Computed values

[r2SCAN] ScNi (Pm-3m): cell parameter a = 3.1468 Å; vs expt.: a = 3.171 Å (polycrystal, X-ray diffraction)
[r2SCAN] amorphous indium gallium zinc oxide with an atomic ratio of In:Ga:Zn = 2:1:3, O atom (bonded to 1 In and 2 Zn; 2.87 Å from the defect) at an O vacancy holding two H (charge +2; as one H on metal and a hydroxyl; the missing O was bonded to 1 In and 2 Zn; nearest metals Zn at 1.9 Å, In at 2.2 Å, Zn at 2.4 Å, In at 3.1 Å and Zn at 3.6 Å) (remark: not checked against measurements; a learned potential made the glass; without the cell's charged background, about 0.2 eV higher per unit of positive charge; with the core hole its sign may differ): O 1s binding energy shift in the initial-state approximation, relative to the O mean in the pristine film = 0.07 eV, initial-state chemical shift of the O 1s XPS binding energy from the same atom's defect-free value = 0.56 eV
[PBE0-D3(BJ)//ωB97X-D3(BJ)] gas-phase dissociation Si(vinyl)F2 → SiF2 + C2H3 (remark: not checked against measurements): bond dissociation energy D_0 = 2.23 eV
[PBEsol ΔSCF on r2SCAN+rVV10 geometries] α-cristobalite SiO2(101) with 4.9 single silanols per nm², Sn atom (in a molecule with no bond to the surface; bonded to 4 N) of intact adsorbed Sn(NMe2)4, coverage 0.61 per nm² (remark: not checked against measurements): core-level Sn 3d5/2 binding-energy shift (relative to Sn bonded to 4 N in gaseous Sn(NMe2)4) = 1.24 eV